{"formula": "Ge (germanium)", "sg": "P4_32_12", "case": "(001) surface, film thickness: 5.3 Å, termination: H", "xc": "DFT-LDA", "computed VBM–CBM gap [eV]": 1.89}
{"formula": "Ga4AlSbAs4", "sg": "Cm", "xc": "r2SCAN meta-GGA", "computed VBM–CBM gap [eV]": 0.72}
{"formula": "2H β-gallium monoselenide", "case": "freestanding sheet, N = 2 layers", "xc": "DFT-LDA", "computed VBM–CBM gap [eV]": 1.31, "lab value": "GaSe (P63/mmc): optical gap 3.3 eV (nanostructure, 1 layer, cathodoluminescence)"}
{"formula": "rock-salt RbF", "sg": "Fm-3m", "case": "(001) surface, 11.5 Å film", "xc": "HSE06@PBE", "computed VBM–CBM gap [eV]": 6.79, "lab value": "bulk RbF (rock salt, Fm-3m): band gap 10.3 eV (mostly low-temperature values)"}
{"formula": "(001)-oriented FeB-type titanium monosilicide surface", "sg": "Pnma", "case": "14.9 Å slab", "xc": "r2SCAN meta-GGA", "computed VBM–CBM gap [eV]": 0.00, "lab value": "bulk TiSi (Pnma): band gap 0 eV (metallic, no gap)"}
{"formula": "beta-trigermanium tetranitride", "sg": "P6_3/m", "xc": "HSE06 hybrid DFT", "computed VBM–CBM gap [eV]": 3.38}
{"formula": "Li2TaNbO6", "sg": "R3", "xc": "DFT-LDA", "computed VBM–CBM gap [eV]": 3.46}
{"formula": "BiSbTe3", "sg": "P2_1/m", "case": "freestanding sheet, N = 2 layers", "xc": "PBE0@PBE", "computed VBM–CBM gap [eV]": 1.20}
{"formula": "HfSnO4", "sg": "P2_12_12", "xc": "HSE06@PBE", "computed VBM–CBM gap [eV]": 4.83}
{"formula": "Na2PdC2", "sg": "P-3m1", "xc": "HSE06@PBE", "computed VBM–CBM gap [eV]": 1.61, "lab value": "smallest direct gap 2.09 eV (powder, diffuse reflectance)"}
{"formula": "Ta3N5 (tritantalum pentanitride)", "sg": "Cmcm", "case": "(010) surface, 10.2 Å slab", "xc": "HSE06@PBE", "computed VBM–CBM gap [eV]": 2.59}
{"formula": "rock salt scandium(III) nitride", "sg": "Fm-3m", "xc": "HSE06 hybrid DFT", "computed VBM–CBM gap [eV]": 0.90, "lab value": "band gap 0.9 eV"}
{"formula": "Re3Te2Se2Br", "sg": "P-1", "xc": "DFT (PBE)", "computed VBM–CBM gap [eV]": 0.66}
{"formula": "H2CdO2", "sg": "P-3m1", "case": "freestanding sheet, N = 3 layers", "xc": "HSE06@PBE", "computed VBM–CBM gap [eV]": 3.45, "lab value": "H2CdO2 (P-3m1): band gap 4.45 eV (nanostructure, 40 nm, optical absorption)"}
{"formula": "ScP (scandium monophosphide)", "sg": "P6_3/mmc", "case": "(11-20) surface, 9.2 Å slab", "xc": "DFT (PBE)", "computed VBM–CBM gap [eV]": 0.00, "lab value": "bulk ScP (Fm-3m): band gap 1.1 eV"}
{"formula": "NbWTe4", "sg": "Cm", "case": "freestanding sheet, N = 3 layers", "xc": "DFT-LDA", "computed VBM–CBM gap [eV]": 0.00}
{"formula": "Ba3Ti2SnO9", "sg": "Cmmm", "xc": "DFT (PBE)", "computed VBM–CBM gap [eV]": 2.24}
{"formula": "SnSiS2Se2", "sg": "Pm", "case": "freestanding sheet, N = 2 layers", "xc": "HSE06 hybrid DFT", "computed VBM–CBM gap [eV]": 0.76}
{"formula": "(11-20)-oriented NiAs-type chromium(II) telluride surface", "sg": "P6_3/mmc", "case": "10.1 Å slab", "xc": "HSE06 hybrid DFT", "computed VBM–CBM gap [eV]": 0.00, "lab value": "bulk CrTe (B8_1 (NiAs type), P63/mmc): band gap 0 eV (metallic, no gap)"}
{"formula": "(110)-oriented B1 hafnium(IV) carbide surface", "case": "8.1 Å slab", "xc": "LDA (VWN)", "computed VBM–CBM gap [eV]": 0.00}
{"formula": "MoSSe", "sg": "Cm", "xc": "HSE06@PBE", "computed VBM–CBM gap [eV]": 1.21, "lab value": "MoSSe (Janus 1H monolayer, P3m1): optical gap 1.75 eV (monolayer, 77 K, photoluminescence)"}
{"formula": "ScGaO3", "sg": "R32", "xc": "DFT (PBE)", "computed VBM–CBM gap [eV]": 3.94}
{"formula": "Hf2SnSiO8", "sg": "I-4m2", "xc": "r2SCAN meta-GGA", "computed VBM–CBM gap [eV]": 4.15}
{"formula": "(010)-oriented Nb3TiO8 surface", "sg": "Cmmm", "case": "6.9 Å slab", "xc": "r2SCAN meta-GGA", "computed VBM–CBM gap [eV]": 0.00}
{"formula": "Sc9Al2InN12", "sg": "C2/m", "xc": "DFT (PBE)", "computed VBM–CBM gap [eV]": 0.46}
{"formula": "PbHgTe2", "sg": "P3m1", "case": "sheet, 3 layers", "xc": "r²SCAN+D3(BJ)", "remark": "doubtful: the gap is so narrow that the bands may be crossed or inverted", "computed VBM–CBM gap [eV]": 0.08}
{"formula": "(11-20)-oriented Mg2CdZn2S5 surface", "sg": "R3m", "case": "7.9 Å slab", "xc": "HSEsol", "computed VBM–CBM gap [eV]": 3.52}
{"formula": "InGaSSe", "sg": "P3m1", "xc": "HSE06@PBE", "computed VBM–CBM gap [eV]": 1.36}
{"formula": "ordered AlAs0.25P0.75", "sg": "P-43m", "xc": "GW (G0W0@PBE)", "computed VBM–CBM gap [eV]": 1.91}
{"formula": "Li2AlGaTe4", "sg": "I-4", "xc": "HSE06@PBE", "computed VBM–CBM gap [eV]": 2.37}
{"formula": "ZrPCl", "sg": "P3m1", "case": "freestanding sheet, N = 2 layers", "xc": "HSE06@PBE", "computed VBM–CBM gap [eV]": 2.12}
{"formula": "YNbO4 (yttrium orthoniobate)", "sg": "P2_1", "case": "(100) surface, 5.1 Å slab", "xc": "DFT (PBEsol)", "computed VBM–CBM gap [eV]": 2.74, "lab value": "bulk YNbO4 (monoclinic fergusonite, C2/c): band gap 4.56 eV (powder, 300 K, diffuse reflectance)"}